First-principles data

| compound | symmetry | functional | V/N [Å3/atom] | experimental value |
|---|---|---|---|---|
| trigonal Mg$_{2}$V$_{2}$O$_{7}$ | P$\bar{3}$ | r²SCAN+rVV10 | 10.8 | Mg2V2O7 (P-1): volume = 12.13 Å³/atom (diffraction) |
| hexagonal CdTe | P6$_{4}$22 | r²SCAN+rVV10 | 30.9 | CdTe (F-43m): volume = 34.01 Å³/atom (diffraction) |
| trigonal Nb$_{3}$SeS$_{4}$ | P3m1 | r²SCAN+rVV10 | 19.0 | - |
| monoclinic NaBa$_{4}$Lu$_{3}$H$_{6}$O$_{6}$ | P2$_{1}$/c | r2SCAN meta-GGA | 16.2 | - |
| hexagonal Re$_{4}$TcC$_{3}$ | P$\bar{6}$m2 | DFT (PBEsol) | 10.9 | - |
| monoclinic SnGeSi$_{8}$ | Cm | r2SCAN meta-GGA | 21.6 | - |
| hexagonal MgTaN$_{2}$ | P6$_{3}$/mmc | r2SCAN meta-GGA | 10.6 | - |
| rhombohedral ZrNTe | R$\bar{3}$m | r2SCAN meta-GGA | 21.3 | - |
| PaSbO4 | Pna21 | r2SCAN meta-GGA | 16.6 | - |
| Ni2InSi2 | I4/mmm | r2SCAN meta-GGA | 14.7 | - |
| W2SeS3 | P63/mmc | r2SCAN meta-GGA | 19.8 | - |
| GdCuMg2(BF4)8 | P-1 | r²SCAN+rVV10 | 11.1 | - |